Calculated properties

* orthorhombic Ag2CuSn (No. 31), pressurized to 12 GPa: DFT (r2SCAN) density of electronic states g(E) within roughly 0.2 eV on either side of the Fermi level 0.219 states/eV per atom
* rhombohedral Zn2SnSiO6 (No. 146), under biaxial strain of +2.4% in the (0001) plane: DFT (r2SCAN) lattice parameter along the a axis 5.183 Å, unit-cell parameter c 13.50 Å, crystal density 5.925 g cm⁻³, average distance from each atom to its closest neighbor 1.889 Å, minimum distance from Sn to its nearest neighbors 2.059 Å, maximum first-shell bond length around tin 2.106 Å
* 3C-silicon carbide (No. 216), [001], [110] shear strain component = +2.4%: DFT (PBEsol) calculated smallest direct gap 4.273 eV; vs measured: unstrained SiC (cubic, F-43m): smallest direct gap = 6.0 eV (300 K)
* CdHgS2 (P3m1), +2% uniaxial strain along [0001]: Stillinger-Weber (force field) volume per atom 25.2 Å3/atom
* L12 Pt3In, under biaxial strain of -0.8% in the (111) plane: DFT (PBE) volume per atom 16.5 Å3/atom; vs measured: unstrained Pt3In (Pm-3m): volume = 15.86 Å³/atom (diffraction)
* orthorhombic FeNbO2Se2 (No. 65): revPBE (remark: not the ground state) density of electronic states g(E) within roughly 0.2 eV on either side of the Fermi level 0.637 states/eV per atom, spin polarization near the Fermi level -26.09 %, largest single-site spin moment (m_max) 2.994 μ_B
* BaFe2ZrO6 (R3): rigid-ion Morse (force field) G_H 69.12 GPa, E_Hill 179.3 GPa, elastic stiffness constant C11 286.0 GPa, elastic stiffness constant C12 124.0 GPa, elastic stiffness constant C13 78.69 GPa, elastic stiffness constant C33 214.7 GPa
* rhombohedral Hf3ZrCN3 (No. 160), [0001] axis strained uniaxially by -0.5%: DFT (PBEsol) density of electronic states g(E) within roughly 0.2 eV on either side of the Fermi level 0.290 states/eV per atom
* CdO (Fm-3m): DFT (PBE) G_H 44.98 GPa, E_Hill 120.7 GPa, elastic stiffness constant C11 183.9 GPa, elastic stiffness constant C12 98.25 GPa, elastic stiffness constant C44 46.49 GPa, ν_VRH 0.341
* Sr2OCl2 (Cmmm), at 1.5 GPa: PET-OMAD-S (machine-learned potential) volume per atom 22.4 Å3/atom
* trigonal Sn7Ge3Si2 (No. 156), [1-100] axis strained uniaxially by -0.8%: DFT (PBEsol) calculated E_g 0.00 eV
* thallium(I) iodide, isolated sheet, strained +4.5% along both in-plane axes: DFT (PBEsol) VBM depth below vacuum 5.50 eV
* LaTiY2O6 (P3m1): DFT (PBE) formation energy from the elements -3.20 eV/atom
* tetragonal ScInAl2N4 (No. 82), under biaxial strain of -1% in the (001) plane: DFT (PBE) (remark: without LO-TO splitting) highest Γ-point phonon frequency 667 cm⁻¹
* rhombohedral AuVO2 (No. 166), NM calculation: PBE+D3(BJ) lattice parameter along the a axis 2.781 Å, unit-cell parameter c 23.41 Å, crystal density 8.890 g cm⁻³, average distance from each atom to its closest neighbor 2.142 Å
* orthorhombic Pb2HfTiO6 (No. 25), [010] axis strained uniaxially by +1%: DFT (PBEsol) volume per atom 13.4 Å3/atom
* monoclinic Ta4Co7Cu (No. 12): DFT (PBEsol) density of electronic states g(E) within roughly 0.4 eV on either side of the Fermi level 1.347 states/eV per atom
* cubic CeMg (No. 221), [001] axis strained uniaxially by +2.4%: DFT (PBEsol) crystal density 5.133 g cm⁻³, average distance from each atom to its closest neighbor 3.258 Å, minimum distance from Mg to its nearest neighbors 3.258 Å, maximum first-shell bond length around magnesium 3.258 Å, average Poisson strain -1.041 %
* FeSi-type osmium monosilicide: PBEsol0 calculated smallest direct gap 1.910 eV; vs measured: band gap = 0.34 eV (cubic FeSi type, 300 K)
* orthorhombic NaTaS3 (No. 38): DFT (LDA) formation energy from the elements -1.12 eV/atom
* orthorhombic Ga4PAs2Sb (No. 25): hybrid DFT (HSE06) calculated smallest direct gap 1.124 eV
* rock-salt LuS (Fm-3m): MACE-MPA-0 (machine-learned potential) formation energy from the elements -1.88 eV/atom; vs measured: formation enthalpy = -416.6 kJ/mol (powder, 298 K, Knudsen effusion mass spectrometry with Gibbs-Duhem integration)
* Ge3Si7 (Imm2), -0.8% biaxial strain in the (001) plane: DFT (PBEsol) maximum first-shell bond length around silicon 2.387 Å, ε_zz (z normal to the (001) plane) 0.628 %
* rhombohedral Mn3Co4 (No. 166), under biaxial strain of -2% in the (0001) plane: MEAM (force field) volume per atom 11.2 Å3/atom